2H-WSe2 (P63/mmc), +3% biaxial strain in the (0001) plane; r²SCAN+rVV10; average volume per atom: 21.6 Å³ per atom [experiment: unstrained WSe2 (P63/mmc): volume = 20.15 Å³/atom (diffraction)]